Calculated properties

- Au₆Zn₈Sn (space group R3̄), neutral Sn interstitial, supercell of 30 atoms: r²SCAN average DOS within approximately ±0.4 eV of the Fermi level 0.225 states/eV per atom
- NaHCN₂ (space group Pbcm), neutral N on the C site, supercell of 40 atoms: HISS calculated largest gap near EF 3.848 eV, calculated energy separation between the highest filled and lowest empty states 3.848 eV, total spin moment per cell 1 Bohr magnetons, maximum spin magnetic moment on a single atom 0.297 Bohr magnetons
- NaLi4NBr2 (space group R-3m), neutral Na vacancy, 32-atom cell: DFT-LDA (remark: doubtful) total spin moment per cell 0.000 Bohr magnetons, maximum spin magnetic moment on a single atom 0.000 Bohr magnetons
- MgPd₂Sb (space group Fm3̄m), (110) surface, 4.6-Å-thick slab: r²SCAN average DOS within approximately ±0.2 eV of the Fermi level 0.428 states/eV per atom
- Ti₅Nb₃C₂N₆ (space group Pm), neutral missing Nb atom (next to 1 C and 5 N), supercell of 32 atoms: r²SCAN average displacement of first-nearest-neighbor atoms away from the defect site 0.049 Å, maximum host-atom displacement 0.115 Å
- InGaAl2N4 (space group I-4), neutral In-on-Ga antisite, 32-atom cell: r²SCAN average displacement of first-nearest-neighbor atoms away from the defect site 0.142 Å, maximum host-atom displacement 0.144 Å
- BaTiO₃ (space group C222₁), O-site S (site 3 of 5), 1 out of 18: MACE-MPA-0 (machine-learned potential) (remark: doubtful) substitution energy 3.44 eV
- Zn₆Se₅Te (space group Cm): HSE calculated largest gap near EF 2.004 eV, calculated energy separation between the highest filled and lowest empty states 2.004 eV
- Pt₅In (space group Cmmm), (010) surface, 6.0-Å-thick slab: r²SCAN work function φ 5.48 eV
- Ga2S2Te (space group R-3m), sheet, 2 layers: r²SCAN+D4 cleavage energy 0.29 J m-2
- Sn₆Ge₃Si₅ (space group Cm), Sn-site Al (site 3 of 6), 1 out of 18: PET-OMAD-S+D3(BJ) (machine-learned potential) substitution energy 0.22 eV
- GeAs₂ (space group Pbam): r²SCAN+D3(BJ) hole conductivity effective mass (directional harmonic mean) 0.410 m_e
- YScSe2 (space group R3m), (11-20) surface, 9.6 Å film: r²SCAN average DOS within approximately ±0.2 eV of the Fermi level 0.589 states/eV per atom
- Hf₅Rh₄Cu (space group P4/mmm), neutral missing Cu atom, supercell of 40 atoms: GGA-PBEsol average DOS within approximately ±0.4 eV of the Fermi level 0.825 states/eV per atom
- MgIrRhAl (space group F-43m), (110) surface, 10.7 Å film: vdW-DF2 (remark: doubtful) average DOS within approximately ±0.2 eV of the Fermi level 0.509 states/eV per atom
- FrLuSe₂ (space group R3̄m), (112̄0) surface, 6.2-Å-thick slab: HSE12s CBM depth below vacuum 2.09 eV
- La4Au3Pb (space group Pmm2): HSE calculated band gap Eg 0.00 eV
- NbSnS3Se (space group P3m1), Sb substituting for Sn (next to 6 S), 1 in 6: optB88-vdW (remark: doubtful: it includes the strain energy of another functional's geometry) substitution energy 1.02 eV
- Cd₂SiGeP₄ (space group I4̄): HSE elastic Debye temperature θD 370.9 K
- MgSn₅Te₆ (space group C2/m), Sn-site Bi (site 2 of 3), 1 out of 15: r²SCAN cell parameter a 7.763 Å, length of lattice vector b 13.35 Å, c 7.783 Å, mean distance between the dopant and its 6 nearest neighbours 3.186 Å, atomic volume change ΔΩ/Ω0 0.350 %
- InGa3N4 (space group Pmm2), neutral N vacancy (next to 2 Ga and 2 In), 32-atom cell: HSE (remark: doubtful) calculated largest gap near EF 2.216 eV, total spin moment per cell 1 Bohr magnetons [expt.: InGa3N4 (alloy, P63mc): band gap = 2.55 eV (film, 105 nm, 295 K, optical transmission)]
- Ta₂VO₆ (space group C2/m), O-site Cl (next to 1 Ta), 1 out of 24: PBEsol+DMFT largest long-lived d-shell local moment in the paramagnetic state 2.973 Bohr magnetons, maximum short-time (τ = 0) d-shell moment 3.035 Bohr magnetons
- Ti₅Ta₃C₄ (space group R3m), neutral missing Ti atom (site 3 of 3), supercell of 24 atoms: HSE average DOS within approximately ±0.4 eV of the Fermi level 0.419 states/eV per atom
- CaOBr, Br-site Te in a sheet, 1 out of 8: HISS calculated largest gap near EF 1.619 eV, calculated energy separation between the highest filled and lowest empty states 1.241 eV, total spin moment per cell 1 Bohr magnetons, maximum spin magnetic moment on a single atom 0.655 Bohr magnetons
- Sc3Te2Se2 (space group C2/m), (110) surface, 11.1 Å film: GGA-PBEsol surface energy γ 0.68 J m-2
- Pd₁₄ZnAs (space group Amm2), neutral Zn on the Pd site (site 2 of 7), supercell of 32 atoms: r²SCAN average DOS within approximately ±0.4 eV of the Fermi level 0.960 states/eV per atom
- Cs3RbMg4P4 (space group I4mm): HSE12 calculated band gap Eg 2.46 eV
- Ca₂Sn₂TeSeO₁₂ (space group C2): MACE-MPA-0 (machine-learned potential) mean atomic volume 13.6 Å^3/atom
- In₂HgTe₂ (space group P1̄): r²SCAN average DOS within approximately ±0.4 eV of the Fermi level 0.342 states/eV per atom
- Mg₄Pt₂GaGe, (11-20) film, ~11 Å thick, indexed on the ordered crystal's axes, outermost Mg replaced by Ag: WC (remark: doubtful) average DOS within approximately ±0.2 eV of the Fermi level 0.464 states/eV per atom
- CaYPd₆ (space group P4/mmm), neutral missing Y atom, supercell of 32 atoms: HSE average DOS within approximately ±0.4 eV of the Fermi level 0.463 states/eV per atom
- 4H-SnS₂ (space group P6₃mc), Sn-site Cu, 1 out of 8: r²SCAN+D3(BJ) cell parameter a 3.630 Å, c 11.76 Å, mean distance between the dopant and its 6 nearest neighbours 2.419 Å, atomic volume change ΔΩ/Ω0 -2.912 %